Computed values

- LuInTa2O8 (P2): r²SCAN theoretical largest eigenvalue gap in the neighborhood of the Fermi level 4.201 eV, theoretical gap between the highest occupied and lowest unoccupied levels 4.201 eV
- Cu$_{3}$InY$_{2}$O$_{6}$ (C2/m, monoclinic): SevenNet-0+D3(BJ) (machine-learned potential) Voigt–Reuss–Hill shear modulus 17.97 GPa, Hill Young's modulus E$_{H}$ 51.32 GPa, Γ-point frequency of the computational cell's topmost phonon branch 684.7 cm⁻¹, formation energy referenced to the R$\bar{3}$m phases of YCuO$_{2}$ and InCuO$_{2}$ 17.48 meV per atom, Hill-averaged Poisson ratio 0.428, longitudinal sound velocity v$_{l}$ (polycrystalline) 5.147 km/s
- SnGe$_{2}$O$_{6}$ (C2, monoclinic): LDA bulk modulus B 37 GPa
- Ge$_{2}$Sb$_{4}$SeTe$_{7}$ (Cm, monoclinic): rev-vdW-DF2 average spacing between adjacent layers 13.62 Å
- ordered InTe$_{0.5}$Se$_{0.5}$ (R3m, rhombohedral): PBE+D3 bulk modulus B 25 GPa
- PtPdSi2 (Pmn21), Ga substituting for Si (site 1 of 2), 1 in 16: LDA lattice parameter a 3.514 Å, lattice parameter b 5.552 Å, unit-cell parameter c 5.980 Å, doped-site bond distance d$_{avg}$, averaged over the 8 nearest neighbours 2.620 Å, change in cell volume per atom 0.194 %
- ordered Zn$_{0.5}$Hg$_{0.5}$S (P$\bar{4}$m2, tetragonal): GGA-PBEsol cell volume per atom 22.1 A^3/atom
- α-lithium gallate(11$\bar{2}$0) surface, 4.4 Å film: GGA-PBE (remark: doubtful: it includes the strain energy of another functional's geometry) surface energy σ 1.55 J/m2
- ordered In$_{0.5}$Al$_{0.5}$Sb (P$\bar{4}$m2, tetragonal): GGA-PBE Voigt–Reuss–Hill shear modulus 24.17 GPa, Hill Young's modulus E$_{H}$ 61.26 GPa, elastic constant C$_{11}$ 80.99 GPa, elastic constant C$_{12}$ 18.70 GPa, elastic constant C$_{13}$ 32.57 GPa, elastic constant C$_{33}$ 65.37 GPa
- titanium monosilicide(010) surface (Cmmm, orthorhombic), 10.3 Å film: r²SCAN (remark: doubtful: it includes the strain energy of another functional's geometry) surface energy σ 1.16 J/m2
- Ti$_{2}$ZrHf$_{3}$N$_{6}$ (P$\bar{1}$, triclinic), Ru-for-Ti substitution (Ru$_{Ti}$), 1 in 4: GGA-PBEsol electronic DOS in a window of about ±0.4 eV centered on the Fermi energy 0.364 states/eV per atom
- InAl$_{3}$BP$_{5}$ (Cm, monoclinic): r²SCAN cell volume per atom 19.4 A^3/atom
- half-Heusler NbRuSb (F-43m), (110) surface, 4.4 Å film: r²SCAN average nearest-neighbor distance 2.448 Å, film thickness (nucleus to nucleus) 2.676 Å, shortest interatomic contact 2.327 Å
- ordered W$_{0.5}$Mo$_{0.5}$O$_{3}$ (P4mm, tetragonal), Nb-for-Mo substitution (Nb$_{Mo}$), 1 in 4: GGA-PBE substitutional energy -0.82 eV
- NiTiSi$_{2}$, (100) thin film, about 8 Å thick (on the ordered crystal's own axes): r²SCAN electronic DOS in a window of about ±0.2 eV centered on the Fermi energy 0.402 states/eV per atom
- W$_{2}$Ba$_{3}$O$_{9}$ (R$\bar{3}$c, rhombohedral), Pb-for-Ba substitution (Pb$_{Ba}$), 1 in 6: LDA substitutional energy 4.67 eV
- ordered GaP$_{0.4}$As$_{0.6}$(010) surface (Cm, monoclinic), 7.9 Å film: GGA-PBEsol electron affinity (EA) 4.13 eV
- TiCsICl$_{2}$ (P4/mmm, tetragonal): GGA-PBEsol cell volume per atom 29.2 A^3/atom
- FeNiB2 (Pmn21), (010) surface, 10.4 Å film: GGA-PBEsol (remark: doubtful) electronic DOS in a window of about ±0.2 eV centered on the Fermi energy 0.769 states/eV per atom
- MoTaSSe$_{3}$ (P3m1, trigonal), neutral Ta vacancy (V$_{Ta}$), 24-atom cell: r²SCAN+rVV10 electronic DOS in a window of about ±0.4 eV centered on the Fermi energy 0.229 states/eV per atom
- CsCl-type cesium iodide(110) surface (Pm$\bar{3}$m, cubic), 15.9 Å film: PBE0@PBE electron affinity (EA) 0.86 eV [expt.: CsI (Pm-3m): electron affinity 0.1 eV]
- ReSTe (F$\bar{4}$3m, cubic): GGA-PBEsol cell volume per atom 20.9 A^3/atom [expt.: volume 21.11 Å³/atom (296 K, diffraction)]
- Al$_{2}$BaB$_{2}$O$_{7}$ (R32, rhombohedral): MACE-MPA-0 (machine-learned potential) cell volume per atom 15.3 A^3/atom
- dibarium nitride (R$\bar{3}$m, rhombohedral): r²SCAN cell volume per atom 35.5 A^3/atom [expt.: volume 35.03 Å³/atom (293 K, diffraction)]
- Al$_{12}$W$_{2}$NbTi (I4/mmm, tetragonal): PET-OMat-S (machine-learned potential) cell volume per atom 15.5 A^3/atom
- cadmium metastannate (C2/m, monoclinic): GGA-PBEsol (remark: doubtful) harmonic mean of the directional hole effective masses 3.208 m0
- ReO3-type aluminum fluoride, neutral H interstitial (H$_{i}$), 32-atom cell, Al-rich: r²SCAN+D3(BJ) defect formation energy 2.39 eV
- ordered Al$_{0.5}$Ga$_{0.5}$N (P3m1, trigonal), Zn-for-Ga substitution (Zn$_{Ga}$), 1 in 9: HSE theoretical largest eigenvalue gap in the neighborhood of the Fermi level 3.591 eV, theoretical gap between the highest occupied and lowest unoccupied levels 0.000 eV, net spin magnetic moment per cell 0.996 μB, largest single-site spin moment (m$_{max}$) 0.162 μB
- Hf2S (P63/mmc), neutral Hf vacancy, 24-atom cell: GGA-PBEsol avg. 1NN radial relaxation around the defect (+ outward, − inward) -0.004 Å, maximum atomic displacement in the host lattice 0.070 Å
- alpha-Ti (P63/mmc), (10-10) surface, 7.6 Å film: GGA-PBEsol electronic DOS in a window of about ±0.2 eV centered on the Fermi energy 1.780 states/eV per atom
- ordered W$_{0.5}$Mo$_{0.5}$N (R3, rhombohedral): optB86b-vdW (remark: doubtful: it includes the strain energy of another functional's geometry) enthalpy of formation -0.51 eV per atom
- ruthenium, (10$\bar{1}$0) thin film, about 12 Å thick: r²SCAN electronic DOS in a window of about ±0.2 eV centered on the Fermi energy 1.104 states/eV per atom